With PBEsol+SOC, we obtain for the (11-20) surface of LaFe2Si (R-3m) (4.0 Å film) a work function of 3.68 eV. With DFT-HSE06, we obtain for Pb substituting for Zn (6-fold site) in Zn2Mo3O8 (P63mc) (1 in 4) (remark: doubtful: this method may have relaxed the cell to another structure than the given one) a computed widest band gap in the vicinity of the Fermi level of 1.717 eV and a computed electronic gap between occupied and empty levels of 1.717 eV. Experimentally, undoped Zn2Mo3O8 (P63mc) has a band gap of 1.9 eV. With DFT-PBEsol, we obtain for CuSbSe (No. 31) (remark: without LO-TO splitting) a highest optical phonon frequency at Γ of 197 1/cm. With rVV10, we obtain for a 2D sheet of Sn2S3Se (No. 2) (1 layer) an electron affinity of 5.54 eV. Calculations on Nb substituting for Ti (Nb_Ti) (site 2 of 2) in Ti4GaC2Se (No. 187) (1 in 16) with r2SCAN+SOC yield a ΔE_sub of 0.28 eV. Calculations on ScGaSi2O7 (No. 5) with DFT-r2SCAN yield an average bond length from Sc to its 6 closest atoms of 2.143 angstrom and an average bond length from Ga to its 6 closest atoms of 2.004 angstrom. Calculations on MgAuAg3 (No. 63) with DFT-PBEsol yield a ΔH_f of -0.23 eV atom⁻¹. Calculations on Ca2PdPtIn (No. 5) with DFT-r2SCAN yield a speed of sound (shear waves, polycrystal) of 2.002 km s⁻¹ and a Debye temperature from elastic constants of 235.5 K. Calculations on a (001)-oriented film of HfVO4 (about 10 Å thick ({110} on the underlying tetragonal axes), with Se for the outermost O) with DFT-PBEsol yield a computed energy band gap of 0.00 eV. With DFT-HSE06, we obtain for Rb2Ag2CdHgSe4 (No. 21) an average volume per atom of 28.3 A^3/atom. Calculations on S substituting for O (S_O) (site 1 of 2) in Sc2CoSnO6 (No. 146) (1 in 24) with DFT-HSE06 (remark: doubtful: the cell isn't fully relaxed) yield a computed widest band gap in the vicinity of the Fermi level of 3.971 eV, a computed electronic gap between occupied and empty levels of 3.971 eV, a total spin magnetic moment of the cell of 12 μB and a largest atomic spin magnetic moment of 2.698 μB. Calculations on the (100) surface of Ba2Y2Ge2O (I4/mmm) (7.0 Å film) with SevenNet-0 (machine-learned potential) yield a surface energy σ of 0.65 J/m². Calculations on Li2SrAsH (No. 63) with DFT-PBEsol yield a speed of sound (shear waves, polycrystal) of 2.947 km s⁻¹ and a Debye temperature from elastic constants of 378.4 K. With r2SCAN+rVV10, we obtain for Co substituting for Ni (Co_Ni) in trirutile NiTa2O6 (1 in 4) a ΔE_sub of -0.01 eV. Calculations on SbAsSe4 (No. 8) with r2SCAN+D3(BJ) yield an average volume per atom of 26.2 A^3/atom. Calculations on Se substituting for Te (Se_Te) (site 1 of 2) in Y8GaTe4S3 (No. 166) (1 in 8) with DFT-r2SCAN yield a ΔE_sub of -0.80 eV. Calculations on a 2D sheet of CrAlSe3 (No. 11) (1 layer) with HISS yield a hole effective mass (harmonic mean over directions) of 0.396 mₑ and a largest atomic spin magnetic moment of 3.181 μB. Calculations on BaVNiP2 (No. 119) with DFT-HSE06 yield a DOS near E_F (about ±0.2 eV) of 0.170 states/eV per atom, a spin polarization around the Fermi energy of 68.61 % and a largest atomic spin magnetic moment of 1.510 μB. With DFT-HSE06, we obtain for Co substituting for In (Co_In) in In6Ga2PtO8 (No. 225) (1 in 12) (remark: doubtful: it includes the strain energy of another functional's geometry) a ΔE_sub of 1.20 eV. With r2SCAN+D3(BJ), we obtain for BiInO3 (R3c) an average volume per atom of 14.3 A^3/atom. As measured, BiInO3 (Pna21) has a volume of 13.99 Å³/atom (diffraction). With SCAN+rVV10, we obtain for Ti15AgC16 (No. 229) a DOS near E_F (about ±0.4 eV) of 0.181 states/eV per atom. Calculations on neutral H in an interstitial position (H_i) in Ti2Se3 (No. 148) (30-atom cell) with r2SCAN-L yield a DOS near E_F (about ±0.4 eV) of 0.677 states/eV per atom. With DFT-r2SCAN, we obtain for Pd4Au5 (100) (No. 139) (8.5 Å film) a surface energy σ of 1.57 J/m². With r2SCAN+SOC, we obtain for Mg6La2Ge3 (10-10) (No. 189) (21.3 Å film) a work function of 3.74 eV. Calculations on Mo substituting for Ti (Mo_Ti) in Ti3Se4 (No. 176) (1 in 12) with GFN1-xTB (tight binding) yield a DOS near E_F (about ±0.4 eV) of 2.613 states/eV per atom. With DFT-PBEsol, we obtain for MgLu2TiO6 (010) (No. 14) (8.3 Å film) a computed minimum direct energy gap of 3.105 eV. With DFT-r2SCAN, we obtain for Bi substituting for Te (Bi_Te) (next to 1 Hg and 3 Zn) in BeHg3Zn2Te6 (No. 8) (1 in 18) a ΔE_sub of 1.81 eV. With PET-MAD-S 1.6+D3(BJ) (machine-learned potential), we obtain for FrAgS (No. 63) (remark: doubtful: it relaxed to a cell whose proportions differ from the given one's by over 8%) an average volume per atom of 34.7 A^3/atom. With DFT-HSE06, we obtain for Si substituting for Te (4-fold site) in Ga2Te5 (I4/m) (1 in 20) a computed widest band gap in the vicinity of the Fermi level of 1.422 eV and a computed electronic gap between occupied and empty levels of 1.422 eV. When Ga2Te5 (I4/m) is measured, the smallest direct gap is 1.36 eV (film, optical absorption corrected for scattering). Calculations on Ni3InBi (P-6m2) with PET-OMat-S (machine-learned potential) yield an average volume per atom of 16.7 A^3/atom. With r2SCAN+SOC, we obtain for PtPd4Cu4 (I4/mmm) (remark: doubtful: it includes the strain energy of another functional's geometry) a ΔH_f of -0.09 eV atom⁻¹. With rVV10, we obtain for a neutral missing Co atom (v_Co) in Co2PdAl3 (No. 123) (24-atom cell, from the pure elements) an E_form of 1.44 eV.